First-principles data

Compound & Space group & Case & Method & V/N [Å³ per atom] & experiment \\
\hline
SrRhSi & P4/nmm & - & optPBE-vdW & 24.4 & - \\
Ga$_{2}$MoWO$_{8}$F$_{2}$ & P$\bar{4}$m2 & +0.8% uniaxial strain along [100] & r2SCAN & 13.1 & - \\
ordered LaCl$_{1.5}$I$_{1.5}$ & P$\bar{6}$ & - & PBEsol & 30.8 & - \\
cubic perovskite CaSnO$_{3}$ & Pm$\bar{3}$m & - & r2SCAN & 13.0 & volume = 10.97 Å³/atom (diffraction) \\
wurtzite AlAs & P6$_{3}$mc & - & PET-MAD-S 1.6 (machine-learned potential) & 22.9 & AlAs (F-43m): volume = 22.67 Å³/atom (diffraction) \\
LaFe$_{2}$Si$_{2}$ & I4/mmm & - & TM & 15.8 & - \\
BaRuCoAs2 & I-4m2 & - & PBEsol & 19.8 & - \\
V$_{6}$CoPd & Pm$\bar{3}$ & - & PBEsol & 12.8 & - \\
2H-YCuO2 & P63/mmc & +0.8% uniaxial strain along [0001] & r2SCAN+D3(BJ)-ATM & 15.2 & - \\
Sn$_{2}$Si$_{2}$CGe$_{3}$ & Pmm2 & - & vdW-DF3-opt2 & 21.6 & - \\
Ir$_{2}$InGe & P4/mmm & - & MACE-MPA-0 (machine-learned potential) & 15.8 & - \\
Nb2V3Fe & R-3m & -1.5% biaxial strain in the (0001) plane & PBEsol & 14.0 & - \\
Be$_{2}$Zn$_{3}$Se$_{4}$Te & R3m & -3% biaxial strain in the (11-20) plane & SevenNet-0+D3(BJ) (machine-learned potential) & 20.7 & - \\
V$_{6}$ZnAu & Pm$\bar{3}$ & - & r2SCAN+rVV10 & 13.7 & - \\
Z-phase TaCrN & - & +1.5% biaxial strain in the (001) plane & PBEsol & 11.1 & - \\
TaMnS$_{4}$ & P2/m & - & rVV10 & 19.4 & - \\
Zr$_{2}$Ag$_{3}$ & P4/nmm & - & r2SCAN & 19.3 & - \\
ordered Sn$_{0.5}$Ge$_{0.5}$As & Cm & - & MACE-MPA-0+D3(BJ) (machine-learned potential) & 25.4 & - \\
wurtzite GaP & P63mc & +1.6% uniaxial strain along [11-20] & PET-MAD-S 1.6 (machine-learned potential) & 20.4 & unstrained GaP (F-43m): volume = 20.24 Å³/atom (diffraction) \\
Au$_{2}$In$_{2}$PdSb & R3m & - & HSE03 & 22.7 & - \\
TiGeO$_{4}$ & I$\bar{4}$m2 & - & LDA & 10.7 & - \\
GeS$_{2}$ & P3$_{1}$21 & -1.5% biaxial strain in the (0001) plane & PBEsol & 22.0 & unstrained GeS2 (I-42d): volume = 22.88 Å³/atom (diffraction) \\
RuNi$_{2}$Ge$_{4}$ & R$\bar{3}$m & - & BEEF-vdW & 15.7 & - \\
Hf$_{2}$Mo & P4/mmm & - & PBEsol & 19.0 & - \\